molysite (FeCl3) (R-3), sheet, 1 layer; rev-vdW-DF2 (remark: not the ground state); largest local magnetic moment (spin contribution) 3.842 μ_B
Co1 O3 Ti1 (#148); optB88-vdW+U; largest local magnetic moment (spin contribution) 2.706 μ_B; vs experimental value: ordered moment = 3.08 μB (for Co, at 1.5 K, by neutron diffraction, on a powder)
CsGaS2-mC16, neutral V_Cs, 32-atom cell; r2SCAN+D3(BJ); largest local magnetic moment (spin contribution) 0.058 μ_B
O3 W1 (#129), neutral H_i, under -0.8% of biaxial strain in the (001) plane, 32-atom cell; LDA (remark: doubtful); largest local magnetic moment (spin contribution) 0.331 μ_B
Cr2 Mn1 S4 (#227); SCAN; largest local magnetic moment (spin contribution) 4.170 μ_B; vs experimental value: ordered moment = 4.7 μB (powder, for Mn, 4.2 K, neutron diffraction)
Cl3 Cr1 (#12), two-dimensional (2D) nanosheet, 2 layers; HSE06; largest local magnetic moment (spin contribution) 3.004 μ_B
F10 Fe1 Ga2 Mn1 (#12); PBE+U; largest local magnetic moment (spin contribution) 4.702 μ_B
Nb1 O8 V1 W2 (#35); PBE (remark: doubtful); largest local magnetic moment (spin contribution) 1.022 μ_B
perovskite KNiF3 (Pm-3m); revPBE; largest local magnetic moment (spin contribution) 1.593 μ_B; vs experimental value: ordered moment = 1.9 μB (perovskite, for Ni, neutron diffraction)
Cr1 Pt1 Te2 (#164); HSEsol; largest local magnetic moment (spin contribution) 3.741 μ_B
Al1 Cl4 Cr3 O4 (#38), two-dimensional (2D) nanosheet, 1 layer; rev-vdW-DF2; largest local magnetic moment (spin contribution) 2.826 μ_B
fluorite-type SrCl2, Lu_Sr, 1 in 16; r2SCAN; largest local magnetic moment (spin contribution) 0.416 μ_B
alpha-TiCl3 (R-3), sheet, 1 layer; rev-vdW-DF2; largest local magnetic moment (spin contribution) 0.833 μ_B
NiCO3 (R-3c); PBEsol; largest local magnetic moment (spin contribution) 1.509 μ_B; vs experimental value: ordered moment = 1.9 μB (for Ni, at 4.5 K, by neutron diffraction, on a powder)
LaSi2NbO8 (I-4m2), In substituting for Si (site 2 of 2), 1 in 8; r2SCAN; largest local magnetic moment (spin contribution) 0.064 μ_B
Ag1 Cr1 S2 (#160); PBEsol; largest local magnetic moment (spin contribution) 2.831 μ_B; vs experimental value: ordered moment = 2.66 μB (for Cr, 1.5 K, neutron powder diffraction)
Cl1 Cr1 P1 (#156), two-dimensional (2D) nanosheet, 1 layer; rev-vdW-DF2; largest local magnetic moment (spin contribution) 2.356 μ_B
fluorite-type CoSi2 (Fm-3m), neutral Co-on-Si antisite, 24-atom cell; PBEsol (remark: doubtful); largest local magnetic moment (spin contribution) 0.699 μ_B
Fe1 H1 Se2 (#58); LDA; largest local magnetic moment (spin contribution) 0.745 μ_B
Fe1 Ge1 O6 Pb1 Ta1 (#216); BLYP; largest local magnetic moment (spin contribution) 3.985 μ_B
CdMnS2 (R3m); PBEsol (remark: not the ground state); largest local magnetic moment (spin contribution) 4.215 μ_B
CdCr2Se4 spinel; LDA; largest local magnetic moment (spin contribution) 2.787 μ_B
Cu1 Fe3 Y6 (#147); PBEsol; largest local magnetic moment (spin contribution) 0.846 μ_B; E_mix (ref. Y3Cu2 and Y3Fe2, both P63/m) 58.6 meV per atom
KO3Cl phase II, Sr_K, 1 in 7; r2SCAN; largest local magnetic moment (spin contribution) 0.089 μ_B